Simulation summary

When fcc Fe in Fm-3m is calculated with HSE06, the calculated band gap is 0.0 eV. In the lab, Fe (Fm-3m) shows a band gap of 0 eV (gamma, metallic, no gap).
We ran DSH on Pb2HgO2Cl2 in C2/m, no. 12 and found that its onset of strong absorption (10 per μm) is 4.591 eV, its reflectance at 589 nm is 13.97 %, its refractive index at 589 nm is 2.194, its extinction coefficient at 589 nm is 0.000, its refractive index at 193 nm is 2.583 and its extinction coefficient at 193 nm is 1.337.
We ran PBEsol on NdAlSi2 in P-3m1, no. 164 (+2.4% biaxial (0001) strain at constant perpendicular cell length) and found that its mean distance to the nearest neighbour is 2.626 Å and its shortest distance from Nd to its first shell of neighbours is 3.040 Å.
We ran WC on CaGe2S3 in I4/mmm and found that its hole mass (harmonic mean over directions) is 0.102 m_e.
We ran r2SCAN-L on SrIn2O4 in Ama2, no. 40 (+0.75% equibiaxial strain in (001)) and found that its calculated band gap is 1.5 eV. When SrIn2O4 (Pnma) is measured, the optical gap is 3.8 eV (from a Tauc plot, at an unstated temperature, by diffuse reflectance, on a powder).
We ran r²SCAN on Ca2H3Br in P-3m1, no. 164 (-0.8% uniaxial strain parallel to [0001]) and found that its calculated band gap is 2.1 eV.
We ran PET-OMat-S (machine-learned potential) on TaVSi in P-62m, no. 189 and found that its elastic constant C44 is 133.4 GPa, its Poisson's ratio (Hill average) is 0.282, its longitudinal speed of sound in a polycrystal is 5.789 km/s, its transverse speed of sound in a polycrystal is 3.188 km/s and its elastic Debye temperature is 431.3 K.
We ran PBEsol on Li2AgIn in F-43m, no. 216 and found that its volume is 17 Å³ per atom. In the lab, Li2AgIn (F-43m) shows a volume of 17.74 Å³/atom (diffraction).
When C4H6Cl10Ge4 in P-1, no. 2 is calculated with r2SCAN+D3(BJ)-ATM, the calculated band gap is 4.4 eV.
When Ta7Cr6 in R-3m, no. 166 is calculated with MACE-MPA-0 (machine-learned potential), the shear modulus (Hill average) is 57.70 GPa, the Young's modulus (Hill average) is 158.9 GPa, the elastic constant C11 is 309.9 GPa, the elastic constant C12 is 180.3 GPa, the elastic constant C13 is 173.4 GPa and the elastic constant C33 is 274.6 GPa.
We ran MS0 on TaNb6WC4 in P3m1, no. 156 and found that its density of states within about 0.4 eV of the Fermi level is 0.388 states/eV per atom.
We ran PET-MAD-S 1.6 (machine-learned potential) on Rh3IrAl4 in P4/mmm, no. 123 (P = 10 GPa) and found that its volume is 13 Å³ per atom.